At the r²SCAN level, trigonal AuZnGa (space group P31m, trigonal) shows a cell parameter a of 7.246 Å and a c lattice constant of 3.299 Å.
According to rev-vdW-DF2, monoclinic Mg2CdSnO4 (space group Pm, monoclinic) has a cell parameter a of 3.501 Å, a cell length b of 4.037 Å and a c lattice constant of 7.398 Å.
At the GGA-PBEsol level, an I-for-Se substitution in tetragonal Pb2SSe (space group P4/mmm, tetragonal) (with 25% iodine) shows a cell parameter a of 4.310 Å, a c lattice constant of 6.124 Å, an average bond length at the dopant site (6 nearest neighbors) of 3.184 Å and a lattice volume change on a per-atom basis of 4.972 %.
According to GGA-PBEsol, a Cd-for-Ga substitution in monoclinic In3GaN4 (space group Pm, monoclinic) (1 in every 4 substituted) has a cell parameter a of 5.616 Å, a cell length b of 3.472 Å, a c lattice constant of 5.989 Å, an average bond length at the dopant site (4 nearest neighbors) of 2.245 Å and a lattice volume change on a per-atom basis of 1.946 %.
At the GGA-PBEsol level, Cu substituting for Hg in HgZn3S4 (space group P-4m2) (under +1.2% of biaxial strain in the (001) plane (on the ordered crystal's own axes), 1 in 4) shows a cell parameter a of 3.903 Å, a c lattice constant of 10.69 Å, an average bond length at the dopant site (4 nearest neighbors) of 2.279 Å and a lattice volume change on a per-atom basis of -2.016 %.
According to GGA-PBEsol, a Hg-for-Al substitution (7-fold site) in trigonal EuGaAl2As (space group P3m1, trigonal) (1 in every 12 substituted) has a cell parameter a of 4.234 Å, a c lattice constant of 7.041 Å, an average bond length at the dopant site (7 nearest neighbors) of 2.907 Å and a lattice volume change on a per-atom basis of 1.292 %.
According to GGA-PBEsol, tetragonal GeSiO4 (space group P-421m, tetragonal) has a cell parameter a of 4.305 Å and a c lattice constant of 5.581 Å.
At the GGA-PBEsol level, trigonal In3As2Sb (space group P3m1, trigonal) shows a cell parameter a of 4.409 Å and a c lattice constant of 10.81 Å.
According to GGA-PBE, orthorhombic Nb2AsP (space group Imm2, orthorhombic) has a cell parameter a of 3.385 Å, a cell length b of 3.430 Å, a c lattice constant of 11.59 Å, a volumetric mass density of 7.197 g/cm³, a nearest-neighbor distance averaged over all atoms of 2.565 Å and a minimum atomic pair distance r_min of 2.537 Å.
At the GGA-PBE level, a Ge-for-P substitution (site 1 of 4) in monoclinic In4GaP4As (space group Cm, monoclinic) (1 in every 12 substituted) shows a cell parameter a of 7.260 Å, a cell length b of 4.196 Å, a c lattice constant of 17.34 Å, an average bond length at the dopant site (4 nearest neighbors) of 2.608 Å and a lattice volume change on a per-atom basis of 0.708 %.
At the GGA-PBE level, a slab model of the (010) surface of K2Au2GeSe4 (roughly 10 angstroms thick, using the ordered phase's crystallographic axes) shows a cell parameter a of 6.512 Å, a cell length b of 23.54 Å, a nearest-neighbor distance averaged over all atoms of 2.621 Å and a height difference Δz between the highest and lowest atoms of 9.814 Å.
According to r²SCAN+D3(BJ), an As-for-Se substitution (site 1 of 2) in trigonal W2SSe2Te (space group P3m1, trigonal) (1 in every 8 substituted) has a cell parameter a of 3.331 Å, a c lattice constant of 12.98 Å, an average bond length at the dopant site (3 nearest neighbors) of 2.525 Å and a lattice volume change on a per-atom basis of -0.736 %.
According to r²SCAN, In2AlGaP3As (space group Amm2) has a cell parameter a of 4.052 Å, a cell length b of 8.073 Å and a c lattice constant of 11.50 Å.
At the PBE+D3(BJ) level, an As-for-S substitution (next to 3 Ta) in hexagonal TaMoS4 (space group P-6m2, hexagonal) (1 in every 16 substituted) shows a cell parameter a of 3.219 Å, a c lattice constant of 12.11 Å, an average bond length at the dopant site (3 nearest neighbors) of 2.639 Å and a lattice volume change on a per-atom basis of 0.259 %.
When Nb (Im-3m) is measured, a = 3.302 Å. According to GGA-PBE, body-centered cubic Nb has a cell parameter a of 3.307 Å.
According to PBE+D3(BJ), monoclinic MoReS2Se2 (space group Cm, monoclinic) has a cell parameter a of 12.50 Å, a cell length b of 3.171 Å, a c lattice constant of 5.559 Å, a volumetric mass density of 7.690 g/cm³, a nearest-neighbor distance averaged over all atoms of 2.428 Å and an interaxial angle β in the conventional cell of 98.73 degrees.
According to GGA-PBE, a freestanding sheet of Ge4Te3Se (remark: doubtful: the k-mesh, or the interpolation on it, may be too coarse) has a cell parameter a of 8.366 Å, a cell length b of 8.717 Å and a height difference Δz between the highest and lowest atoms of 3.078 Å.
At the GGA-PBE level, Ag substituting for Si in GeSi2O6 (space group C2) (1 in 8) (remark: doubtful) shows a cell parameter a of 8.917 Å and a lattice volume change on a per-atom basis of 2.399 %.
According to PBE+D3(BJ), monoclinic As2SSeBr2 (space group P21/m, monoclinic) has a cell parameter a of 8.123 Å, a cell length b of 3.733 Å, a c lattice constant of 9.678 Å, a volumetric mass density of 4.761 g/cm³, a nearest-neighbor distance averaged over all atoms of 2.518 Å and an interaxial angle β in the conventional cell of 90.98 degrees.
As measured, SrFe2As2 (I4/mmm) has a = 3.924, c = 12.364 Å (diffraction) and a density of 6.098 g/cm³ (ThCr2Si2 type, single crystal, 250 K, single-crystal x-ray diffraction). At the GGA-PBE level, tetragonal SrFe2As2 (space group I4/mmm, tetragonal) (remark: doubtful) shows a cell parameter a of 3.969 Å, a c lattice constant of 11.60 Å, a volumetric mass density of 6.343 g/cm³, a nearest-neighbor distance averaged over all atoms of 2.509 Å and a minimum atomic pair distance r_min of 2.315 Å.
At the GGA-PBE level, an Al-for-Si substitution in beta-Si3N4 (space group P63/m, hexagonal) (1 in every 12 substituted) shows a cell parameter a of 7.719 Å, a c lattice constant of 2.941 Å, an average bond length at the dopant site (4 nearest neighbors) of 1.844 Å and a lattice volume change on a per-atom basis of 1.672 %.
According to GGA-PBEsol, a Mg-for-Al substitution (site 2 of 2) in trigonal GaAlAs2 (space group P3m1, trigonal) (1 in every 8 substituted) has a cell parameter a of 4.004 Å, a c lattice constant of 13.25 Å, an average bond length at the dopant site (4 nearest neighbors) of 2.538 Å and a lattice volume change on a per-atom basis of 0.845 %.
At the PBE+D3(BJ) level, a Sb-for-Te substitution (site 2 of 3) in monoclinic TiPtSTe3 (space group Pm, monoclinic) (1 in every 12 substituted) shows a cell parameter a of 5.860 Å, a cell length b of 3.770 Å, a c lattice constant of 6.291 Å, an average bond length at the dopant site (3 nearest neighbors) of 2.754 Å and a lattice volume change on a per-atom basis of -0.598 %.
At the GGA-PBE level, a Ta-for-Nb substitution in tetragonal NbC (space group I4/mmm, tetragonal) (+0.75% biaxial strain in the (001) plane, 1/16 doping) shows a cell parameter a of 3.189 Å, a c lattice constant of 4.467 Å, an average bond length at the dopant site (6 nearest neighbors) of 2.237 Å and a lattice volume change on a per-atom basis of 0.011 %.
According to GGA-PBEsol, an In-for-Si substitution (site 2 of 2) in orthorhombic SiC (space group Cmc21, orthorhombic) (25% In-doped, under +2% (11-20) epitaxial strain) has a cell parameter a of 3.193 Å, a cell length b of 5.441 Å, a c lattice constant of 10.28 Å, an average bond length at the dopant site (4 nearest neighbors) of 2.109 Å and a lattice volume change on a per-atom basis of 4.091 %.
At the GGA-PBEsol level, Si substituting for B (site 2 of 4) in GaB4P5 (space group Cm) (1 in 12) shows a cell parameter a of 11.06 Å, a cell length b of 3.343 Å, a c lattice constant of 8.253 Å, an average bond length at the dopant site (4 nearest neighbors) of 2.212 Å and a lattice volume change on a per-atom basis of 2.988 %.
At the rev-vdW-DF2 level, a Nb-for-Ta substitution in trigonal ZrTaTe4 (space group P-3m1, trigonal) (1 in every 4 substituted) shows a cell parameter a of 3.790 Å, a c lattice constant of 13.48 Å, an average bond length at the dopant site (6 nearest neighbors) of 2.827 Å and a lattice volume change on a per-atom basis of -0.281 %.
At the r²SCAN level, a C-for-N substitution (next to 3 Hf and 3 Ti) in monoclinic Hf2Ti3NbN6 (space group C2/m, monoclinic) (with 8.33% carbon) shows a cell parameter a of 16.11 Å, a cell length b of 3.103 Å, a c lattice constant of 5.364 Å, an average bond length at the dopant site (6 nearest neighbors) of 2.187 Å and a lattice volume change on a per-atom basis of 0.586 %.
According to GGA-PBEsol, rhombohedral Zr2CN (space group R-3m, rhombohedral) has a cell parameter a of 3.266 Å, a c lattice constant of 31.93 Å, a volumetric mass density of 7.043 g/cm³, a nearest-neighbor distance averaged over all atoms of 2.288 Å and a minimum atomic pair distance r_min of 2.280 Å.
According to GGA-PBE, a Cu-for-Cr substitution in tetragonal NbCrN (space group P4/nmm, tetragonal) (25% Cu-doped, under -1.2% (001) epitaxial strain) has a cell parameter a of 2.986 Å, a c lattice constant of 7.498 Å, a ⟨d_NN⟩ at the dopant site of 2.220 Å and a lattice volume change on a per-atom basis of 1.136 %.
According to r²SCAN+D3(BJ), In2TeSe (space group P63mc) has a cell parameter a of 4.171 Å and a c lattice constant of 17.52 Å.
According to GGA-PBEsol, a W-for-In substitution in rhombohedral InGaO3 (space group R3c, rhombohedral) (1 in every 8 substituted) has a cell parameter a of 5.274 Å, a c lattice constant of 13.82 Å, an average bond length at the dopant site (6 nearest neighbors) of 2.059 Å and a lattice volume change on a per-atom basis of 0.644 %.